Simulation summary

ordered W0.5Mo0.5N (P-3m1, No. 164), +1.5% shear strain between [1-100] and [0001]; DFT-PBE; density of states within about 0.2 eV of the Fermi level 0.433 states/eV per atom; mean Fermi velocity 7.413 10⁵ m/s
alpha-Ga2O3 (R-3c), +1% biaxial strain in the (0001) plane; PET-OMAD-S (machine-learned potential); volume 9.8 Å³ per atom [experimental value: unstrained Ga2O3 (C2/m): volume 10.44 Å³/atom (273 K, diffraction)]
lithium manganese(III) oxide (Pmmn, No. 59), +1.5% biaxial strain in the (010) plane; DFT-r2SCAN; lattice constant a 2.840 Å; lattice constant b 4.490 Å; lattice constant c 5.795 Å; density 4.219 g/cm³; mean distance to the nearest neighbour 1.963 Å; shortest distance from O to its first shell of neighbours 1.914 Å [experimental value: LiMnO2 (Pmmn): a = 2.807, b = 4.577, c = 5.752 Å (powder, synchrotron X-ray diffraction, on the paper's own axes); unstrained LiMnO2 (orthorhombic, Pmmn): density 4.2 g/cm³]
calcium magnesium nitride (P-3m1, No. 164); DFT-PBEsol; elastic Debye temperature 714.5 K